{"formula": "Bi3Sb3Se4S2Te3", "sg": "P1", "xc": "rev-vdW-DF2", "mean atomic volume [A^3/atom]": 29.3}
{"formula": "Ag3Pd2Sn", "sg": "C2", "xc": "r2SCAN", "mean atomic volume [A^3/atom]": 17.1}
{"formula": "NbSn2PtS8", "sg": "P2/m, monoclinic", "case": "freestanding sheet, 2 layers thick", "xc": "r2SCAN+D3(BJ)", "mean distance to the closest neighbouring atom [angstrom]": 2.434, "thickness between the outermost atoms [angstrom]": 8.613, "average interlayer spacing [angstrom]": 5.754}
{"formula": "Ge7SSe3Te3", "sg": "Cm, monoclinic", "case": "bismuth substituting for germanium (Bi_Ge) (site 2 of 7), 1/28 substitution", "xc": "r2SCAN", "unit-cell edge length a [angstrom]": 7.771, "b-axis length [angstrom]": 4.051, "lattice parameter c [angstrom]": 23.13, "average distance from the impurity site to the 6 nearest atoms [angstrom]": 3.099, "relative change in volume per atom [%]": 1.256}
{"formula": "Ba3Au4", "sg": "R-3, rhombohedral", "case": "platinum substituting for gold (Pt_Au) (site 1 of 3), 1/16 substitution", "xc": "optB88-vdW", "N(E) within ~0.4 eV of E_F [states/eV per atom]": 0.495}
{"formula": "MnTe2S6", "sg": "C2/m, monoclinic", "xc": "r2SCAN+rVV10", "maximum atom-resolved spin moment [μB]": 3.061}
{"formula": "paramelaconite (Cu4O3)", "xc": "r2SCAN", "N(E) within ~0.4 eV of E_F [states/eV per atom]": 0.173, "electron spin polarization in an energy window around E_F [%]": -7.74, "maximum atom-resolved spin moment [μB]": 0.627, "experiment": "ordered moment = 0.46 μB (for Cu, on Cu²⁺, the only magnetic site, by neutron diffraction, on a natural single crystal)"}
{"formula": "Mg5Pd", "sg": "P4/mmm, tetragonal", "case": "(101) slab, thickness t = 12.4 Å", "xc": "r2SCAN", "E_surf [J m-2]": 0.93}
{"formula": "Mg2Rh2Si", "sg": "P4/mbm, tetragonal", "case": "(100) slab, thickness t = 6.1 Å", "xc": "LDA", "electron work function [eV]": 4.04}
{"formula": "WPtAu", "sg": "P4/nmm, tetragonal", "case": "(100) slab, thickness t = 6.9 Å", "xc": "HSE06", "remark": "doubtful: it includes the strain energy of another functional's geometry", "E_surf [J m-2]": 2.30}
{"formula": "fcc Pt", "case": "substitutional silicon (Si_Pt), 1/27 substitution", "xc": "r2SCAN", "N(E) within ~0.4 eV of E_F [states/eV per atom]": 1.278}
{"formula": "PtNiAl2", "case": "(110) film, about 8 Å thick, with Fe for the outermost Al", "xc": "HSEsol", "total magnetic moment per atom [μ_B/atom]": 1.07}
{"formula": "La6In2Al", "sg": "P-62m, hexagonal", "xc": "r2SCAN+SOC", "N(E) within ~0.2 eV of E_F [states/eV per atom]": 1.245}
{"formula": "TaNb6MoC4", "sg": "P3m1, trigonal", "case": "neutral nitrogen interstitial (N_i), 48-atom supercell", "xc": "HSE12s", "N(E) within ~0.4 eV of E_F [states/eV per atom]": 0.302}
{"formula": "Mn4Co3Ni", "sg": "P4/mmm", "case": "(110) surface, 4.0 Å film", "xc": "MEAM (force field)", "E_surf [J m-2]": 1.46}
{"formula": "Co2PdNi", "sg": "P-6m2, hexagonal", "case": "(11-20) slab, thickness t = 5.1 Å", "xc": "HSE06", "remark": "doubtful: it includes the strain energy of another functional's geometry", "E_surf [J m-2]": 1.39}
{"formula": "MgLaIrGe2", "sg": "I-4m2, tetragonal", "xc": "PBEsol", "bulk modulus B_0 [GPa]": 110}
{"formula": "TlBiSSe", "sg": "R3m, rhombohedral", "case": "cadmium substituting for thallium (Cd_Tl), 1/7 substitution", "xc": "PET-OMAD-S (machine-learned potential)", "ΔE_sub [eV]": 0.42}
{"formula": "Hf2Ge", "sg": "I4/mcm, tetragonal", "case": "antimony substituting for germanium (Sb_Ge), 1/8 substitution", "xc": "SG4", "N(E) within ~0.4 eV of E_F [states/eV per atom]": 0.424}
{"formula": "La4CSe3", "sg": "P2/c, monoclinic", "xc": "PET-OMat-S (machine-learned potential)", "lowest optical phonon frequency at Γ (imaginary shown as negative) [cm^-1]": 61.53}
{"formula": "IrAg2CuAl4", "sg": "P3m1", "case": "neutral Ir-on-Al antisite (next to 3 Ir), 32-atom cell", "xc": "LDA", "N(E) within ~0.4 eV of E_F [states/eV per atom]": 0.297}
{"formula": "Hf3Zr2Mn", "sg": "Cmmm, orthorhombic", "xc": "r2SCAN", "mean atomic volume [A^3/atom]": 20.4}
{"formula": "Ga3Al2N2P3", "sg": "I-4m2", "case": "neutral N-on-P antisite (next to 4 Ga), 50-atom cell, from the pure elements", "xc": "PBEsol", "formation energy [eV]": -0.20}
{"formula": "MgWRh6", "sg": "P4/mmm, tetragonal", "case": "calcium substituting for magnesium (Ca_Mg), 1/4 substitution", "xc": "r2SCAN+SOC", "N(E) within ~0.4 eV of E_F [states/eV per atom]": 0.811}
{"formula": "YInI6", "sg": "C2", "case": "sheet, 1 layer", "xc": "rVV10", "cleaving energy [J m-2]": 0.25}
{"formula": "RhCu2In", "sg": "P4/mmm, tetragonal", "case": "silver substituting for rhodium (Ag_Rh), 1/8 substitution", "xc": "LDA", "N(E) within ~0.4 eV of E_F [states/eV per atom]": 0.300}
{"formula": "TiNb5C3", "sg": "R3, rhombohedral", "case": "neutral titanium vacancy defect (Vac_Ti), 36-atom cell, chemical potentials of the pure elements", "xc": "PBEsol", "formation energy [eV]": 5.17}
{"formula": "V2Ti2MoC5", "sg": "R3m", "case": "neutral Ti-on-V antisite (site 2 of 2), 40-atom cell, from the pure elements", "xc": "HSE06", "remark": "doubtful: it includes the strain energy of another functional's geometry", "formation energy [eV]": -1.27}
{"formula": "LaCoC2", "sg": "Cc, monoclinic", "case": "(010) slab, thickness t = 13.5 Å", "xc": "WC", "E_vac − E_CBM [eV]": 2.94}
{"formula": "Nb4SnC2S", "sg": "P-6m2", "xc": "r2SCAN", "mean atomic volume [A^3/atom]": 14.9}
{"formula": "Co2Ni2Si3Ge5", "sg": "Cm, monoclinic", "case": "neutral silicon vacancy defect (Vac_Si) (site 3 of 3), 36-atom cell, chemical potentials of the pure elements", "xc": "r2SCAN+rVV10", "remark": "doubtful: it includes the strain energy of another functional's geometry", "formation energy [eV]": 1.51}
{"formula": "Pt2Ni", "sg": "I4/mmm, tetragonal", "case": "(100) slab, thickness t = 8.1 Å", "xc": "MEAM (force field)", "E_surf [J m-2]": 2.08}